Ta₃W₅ [Pmmm, No. 47]; r²SCAN; ΔHf -0.08 eV per atom
low cristobalite (silicon(IV) oxide), +1.5% shear strain between [110] and [001]; MACE-MPA-0+D3(BJ) (machine-learned potential); lowest q = 0 optical phonon frequency ν_opt (minus sign if imaginary) 58.76 cm-1
Ag₂Ni₃Sn₂ [Cm, No. 8], -1.5% biaxial strain in the (010) plane; GGA-PBEsol; maximum first-shell bond length around silver 3.172 Å; εzz (z normal to the (010) plane) 1.888 %
Pd₃PtSe₄S₄ [P1̄, No. 2], +1.5% biaxial strain in the (001) plane; HSE (remark: doubtful: the gap is so narrow that the bands may be crossed or inverted); computed minimum vertical band gap 0.660 eV
BaCaSn2O6 [Amm2], on the lattice of BaCaTi2O6; HSE03; computed minimum vertical band gap 4.963 eV
In₄GaAlSb₆ [P3m1, No. 156]; revTPSS (remark: doubtful: it includes the strain energy of another functional's geometry); ΔHf -0.02 eV per atom
antifluorite dipotassium telluride, +6.75% shear strain between [001] and [110]; GW (G0W0@PBE); computed minimum vertical band gap 3.942 eV
HfVO₄ [Cmmm, No. 65]; GGA-PBEsol; a-axis lattice constant 6.527 Å; length of lattice vector b 6.590 Å; c-axis lattice parameter 3.080 Å; density 7.356 g cm⁻³; average nearest-neighbour interatomic distance 1.951 Å; shortest bond length from O to its first coordination sphere 1.912 Å
TaVO₅ [Pmn2₁, No. 31], +3% biaxial strain in the (100) plane; PET-OMat-S (machine-learned potential); atomic volume 13.9 A^3/atom [experimental value: unstrained TaVO5 (Pnma): volume 16.19 Å³/atom (diffraction)]
ordered Si₂.₂₅Ge₀.₇₅N₄ [P1, No. 1], -0.5% biaxial strain in the (100) plane; r²SCAN; atomic volume 10.8 A^3/atom
CeC₃O₆H₃ [R3m, No. 160]; DFT-LDA; net magnetic moment μ 0.08 Bohr magnetons per atom
ZB indium monophosphide; GW (G0W0@PBEsol); computed minimum vertical band gap 0.902 eV [experimental value: band gap 1.35 eV (cubic (-43m))]
MnP-type FeP [Pnma], +3% biaxial strain in the (010) plane, other dimensions held; SevenNet-l3i5 (machine-learned potential); total energy per atom referenced to zero strain 30.58 meV per atom; mean biaxial stress (tension positive) 13.48 GPa
ordered Cd₀.₅Zn₀.₅O [P3m1, No. 156]; r²SCAN; computed band gap 0.00 eV
TiAu₂ [I4/mmm, No. 139], +0.8% biaxial strain in the (001) plane; GGA-PBEsol; a-axis lattice constant 3.441 Å; c-axis lattice parameter 8.404 Å; density 14.75 g cm⁻³; average nearest-neighbour interatomic distance 2.788 Å; shortest bond length from Ti to its first coordination sphere 2.802 Å; maximum first-shell bond length around titanium 2.811 Å [experimental value: unstrained TiAu2 (I4/mmm): a = 3.43 Å]
Nb2CN [Pmm2]; GGA-PBE; lowest q = 0 optical phonon frequency ν_opt (minus sign if imaginary) 182.1 cm-1